Calculated properties

TaW2Mo [F-43m] / vdW-DF / mean density of states in a window of roughly ±0.2 eV centred on EF: 0.446 states/eV per atom / ⟨vF⟩: 7.468 10⁵ m/s
CsKPdGe2 [P-6m2] / DFT (LDA) / lowest Γ-point phonon frequency excluding acoustic modes (imaginary reported as negative): 23.91 cm-1
HgZn2In2O6 [R3m] / MACE-MPA-0 (machine-learned potential) (remark: doubtful: the cell is unstable against strain in DFT) / B0: 121 GPa
FeGa2S4 [P-42m] / DFT-PBEsol (remark: not the ground state) / second-order elastic constant C13: 38.12 GPa / second-order elastic constant C33: 77.84 GPa / second-order elastic constant C44: 40.20 GPa / highest spin magnetic moment among all atomic sites: 3.103 μ_B / Poisson's ratio from the Hill-averaged bulk and shear moduli: 0.263 / longitudinal sound velocity vl (polycrystalline): 4.962 km s⁻¹
LiYSSe [Cmm2] / DFT-PBEsol (remark: without LO-TO splitting) / top zone-centre optical mode: 360 cm-1
Mg4S2SeTe [Cm] / DFT-r2SCAN / lowest Γ-point phonon frequency excluding acoustic modes (imaginary reported as negative): 75.59 cm-1
GaAl3Cd4As4O4 [P1] / DFT-r2SCAN / formation energy: -1.04 eV/atom
GeSi3 [R3m], +0.8% (0001) biaxial strain / Tersoff (force field) / strain energy: 1.689 meV/atom / average of the two in-plane principal stresses (tension taken as positive): 1.624 GPa
D022 TaNi3 [I4/mmm], -3.6% biaxial strain in the (001) plane / DFT-r2SCAN / lowest Γ-point phonon frequency excluding acoustic modes (imaginary reported as negative): 152.5 cm-1
Pb3Zr4Y4Sb [I4mm] / DFT-PBEsol / formation energy: -0.59 eV/atom
ScGa2AlN4 [Cmmm], +1% biaxial strain in the (010) plane / DFT-PBEsol / strain energy: 1.942 meV/atom / average of the two in-plane principal stresses (tension taken as positive): 3.510 GPa
1T-hafnium diselenide / LDA+SOC / calculated E_gap: 0.00 eV; vs lab value: band gap = 1.1 eV